Computed values

DFT-r2SCAN run on Re₃Mo₃Si₂ (#155) finished: magnetization M = 0.00 μ_B/atom
DFT-r2SCAN run on Al₂BaSi₂ (#62) finished: magnetization M = 0.00 μ_B/atom
DFT-r2SCAN run on UTlO₃ (#227) finished: enthalpy of formation = -2.75 eV atom⁻¹
GLLB-SC run on Au₃Y₃Sb₄ (#220) finished: computed difference between the direct and fundamental band gaps (GLLB-SC) = 0.15 eV
r2SCAN+U run on AlFeZn₃O₆ (#160) finished: average volume per atom = 11.0 A^3/atom
DFT-r2SCAN run on FeLa₂O₂S₂ (#49) finished: magnetization M = 0.00 μ_B/atom
DFT-HSE06 run on Al₂Hg₅I₂Br₆ (#2) finished: computed band-gap energy = 1.53 eV
DFT-PBE run on CaRbAs (#129) finished: magnetization M = 0.00 μ_B/atom
DFT-PBEsol run on BeNi₂Si₂ (#164) finished: calculated density = 5.43 g/cc, DOS(EF) = 0.22 per eV per atom
PBEsol+U+V run on BaNi4O8 (R-3m), element: Ni finished: average Hubbard interaction ⟨U⟩ by the linear-response (LR) method = 9.55 eV, linear-response inter-site V averaged over the ligands = 1.28 eV, d-orbital contribution to the valence band maximum from PBEsol+U+V = 18 %
DFT-r2SCAN run on Fe₂TlS₃ (#63) finished: calculated density = 5.02 g/cc; vs lab value: Fe2TlS3 (picotpaulite): density 5.2 g/cm³ (calculated from X-ray cell)
DFT-PBE run on Co₂ScB (#225) finished: calculated density = 6.59 g/cc, energy relative to the most stable decomposition products = 504 meV/atom, cohesive energy (E_coh) = 5.12 eV atom⁻¹, DOS(EF) = 0.14 per eV per atom
r2SCAN+D4 run on BOF (Pmn21), orbitals: B F O finished: O p contribution to the monolayer valence band maximum = 7 %, monolayer CBM B(s) fraction = 10 %, B p-projected share of the lowest unoccupied states of the isolated monolayer = 57 %, monolayer CBM F(s) fraction = 1 %, F p-projected share of the lowest unoccupied states of the isolated monolayer = 4 %, monolayer CBM O(s) fraction = 16 %
r2SCAN+rVV10 run on KHSO4 (P1) finished: average volume per atom = 13.0 A^3/atom; vs lab value: KHSO4 (Pbca): volume 13.96 Å³/atom (294 K, diffraction)
r2SCAN+rVV10 run on β-ZrNCl finished: compression modulus = 55 GPa
DFT-r2SCAN run on Be₂Pd (#225) finished: enthalpy of formation = 0.04 eV atom⁻¹
DFT-PBE run on IrOs₃CeB₄ (#3) finished: average volume per atom = 12.9 A^3/atom
r2SCAN+U run on VCr₃O₆ (#146) finished: calculated density = 5.12 g/cc, energy relative to the most stable decomposition products = 6 meV/atom
r2SCAN+U run on TcCr₂Li₄O₇ (#1) finished: max. atomic moment = 2.38 μ_B, magnetic polarization J = 0.29 T, energy gain of the FM state over the most stable alternative spin configuration = -89 meV per magnetic atom
optB86b-vdW run on Pd₄BiTe₇ (#156) finished: average volume per atom = 25.0 A^3/atom
G0W0 with spin-orbit coupling run on LuOCl (#166) finished: computed band-gap energy = 6.97 eV
DFT-r2SCAN run on CrMn (Fd-3m) finished: compression modulus = 88 GPa
HSE06 with spin-orbit coupling run on Lu₂TlFrSe₄ (#10) finished: difference between the direct and fundamental band gaps (HSE06+SOC) = 0.56 eV, Eg(HSE06) − Eg(HSE06+SOC) = 0.31 eV
DFT-r2SCAN run on SnCdNiCa₆ (#71) finished: average volume per atom = 30.4 A^3/atom
vdW-DF-cx run on Sm₂O₃H₃F₃ (#6) finished: calculated density = 5.71 g/cc, energy relative to the most stable decomposition products = -3 meV/atom
DFT-r2SCAN run on SmHgIn6 (P4/mmm) (remark: 4f moments left out) finished: magnetization M = 0.00 μ_B/atom
r2SCAN+U run on Fe₇O₁₀ (#2) finished: calculated density = 5.19 g/cc, energy relative to the most stable decomposition products = 37 meV/atom
r2SCAN+rVV10 run on Ge₂O₃Cl₂ (#148) finished: computed minimum direct band gap = 4.43 eV
DFT-r2SCAN run on Y₃Na₃C₂Cl₄ (#164) finished: compression modulus = 56 GPa
r2SCAN+U run on MoCrOF₄ (#2) finished: enthalpy of formation = -2.69 eV atom⁻¹
r2SCAN+rVV10 run on Sc₂ClF₅ (#12) finished: enthalpy of formation = -3.92 eV atom⁻¹
DFT-PBE run on Ti₂CsSe₄ (#166), nonmagnetic calculation finished: enthalpy of formation = -1.25 eV atom⁻¹